Compound; Symmetry; System; Theory; Remark; Result; observed
8H-ZnS; P63mc, hexagonal; biaxially strained by -4.5% in the (0001) plane; PBEsol; without LO-TO splitting; highest-frequency Γ mode without LO–TO splitting 367 1/cm; unstrained ZnS (F-43m): highest zone-centre phonon 277 cm⁻¹ (Raman scattering at room temperature)
Cd2MnZnSe4; Cm, monoclinic; lattice fixed to that of Cd2MnZnS4; PBE; -; magnetic moment per atom 0.62 Bohr magnetons per atom; -
Ruddlesden-Popper Sr2TiO4; I4/mmm, tetragonal; P = 6 GPa; WC; -; V/N 13.0 Å³ per atom; Sr2TiO4 (I4/mmm) at ambient pressure: volume 13.58 Å³/atom (diffraction)
NbZrSi2O8; I-4; -; PW91; doubtful; density of electronic states g(E) within roughly 0.4 eV on either side of the Fermi level 0.243 states/eV per atom; -
FeGa3; P42/mnm, tetragonal; (001)-plane biaxial strain: +3%, cell clamped out of plane; PBE; doubtful; strain energy Es 19.84 meV per atom; -
TaVN2; Pmm2, orthorhombic; -; PBE; doubtful; density of electronic states g(E) within roughly 0.2 eV on either side of the Fermi level 0.093 states/eV per atom; -
RhNiCu; I4mm; +2% biaxial strain in the (001) plane; PBE; -; "unit-cell parameter a 2.702 Å; unit-cell edge length c 10.34 Å; theoretical density 9.900 g/cc; average distance from each atom to its closest neighbor 2.531 Å; shortest bond length from Rh to its first coordination sphere 2.554 Å; longest Rh–neighbour distance in the first coordination sphere 2.702 Å"; -
CdMnTe2; Cm, monoclinic; -; PBE; -; max. atomic spin moment ms 4.160 Bohr magnetons; -
Rb2Te; P63/mmc; -; LDA; -; V/N 38.2 Å³ per atom; -
In2TeSe; -; 2D sheet, strained +2% along both in-plane axes; HSE06; -; calculated band gap Eg 1.96 eV; -
WMoSe4; -; 2D sheet, strained +2% along both in-plane axes; SCAN; -; valence band maximum below the vacuum level 5.53 eV; -
CsRbHfF6; P3m1, trigonal; [11-20] axis strained uniaxially by +3%; PBE; -; V/N 20.1 Å³ per atom; -
In3Ga2AlN6; Cm, monoclinic; -; PBE0@PBE; -; calculated Eg (direct) 2.405 eV; -
BaPbO3; Imma, orthorhombic; -; vdW-DF2; -; ΔHf -2.06 eV/atom; -
MgZnHf2O6; R3; -; LDA; -; V/N 11.0 Å³ per atom; -
In3Li5O4; C2/m; -; SevenNet-0 (machine-learned potential); -; "GH 19.42 GPa; Young's modulus (Voigt–Reuss–Hill average) 50.76 GPa"; -
In2Al8P5Sb5; Cm, monoclinic; [010] axis strained uniaxially by +4.5%; r2SCAN; -; "directional harmonic mean hole mass ⟨1/mh*⟩⁻¹ 0.365 m0; strain energy Es 14.77 meV per atom; uniaxial stress σ (positive in tension) 4.022 GPa"; -
CdI2-type CoBr2; -; -; rev-vdW-DF2; -; "unit-cell parameter a 3.679 Å; unit-cell edge length c 6.053 Å; theoretical density 5.120 g/cc; average distance from each atom to its closest neighbor 2.564 Å"; a = 3.728 Å (CdI2 type), density 4.91 g/cm³ (hexagonal, 298 K)
RbTlBi2O4; C2, monoclinic; [100] axis strained uniaxially by +2%; HSE06@PBE; -; calculated band gap Eg 3.07 eV; -
SnS2; -; 2D sheet, strained +1% along both in-plane axes; HSEsol; -; valence band maximum below the vacuum level 7.45 eV; -
Pb2TiZrO6; Pmm2; -; MACE-MPA-0 (machine-learned potential); doubtful: it relaxed to a cell whose proportions differ from the given one's by over 8%; "GH 24.01 GPa; Young's modulus (Voigt–Reuss–Hill average) 63.98 GPa; Poisson's ratio (Hill) 0.332; polycrystalline longitudinal sound velocity 3.613 km s⁻¹; polycrystalline transverse sound velocity 1.811 km s⁻¹; Debye temperature from elastic constants 246.7 K"; PbZr0.5Ti0.5O3 (alloy): shear modulus 30 GPa (ceramic, sample possibly porous)
GeSiO4; Cmmm; +1.5% uniaxial strain along [100]; PBE; -; "strain energy Es 2.499 meV per atom; uniaxial stress σ (positive in tension) 6.190 GPa"; -
GeCO4; C2, monoclinic; -; r2SCAN; -; directional harmonic mean hole mass ⟨1/mh*⟩⁻¹ 3.891 m0; -
PtNi4Zn5; C2/m, monoclinic; [100] axis strained uniaxially by +1.5%; PBEsol; doubtful; DOS at EF 0.281 states/eV per atom; -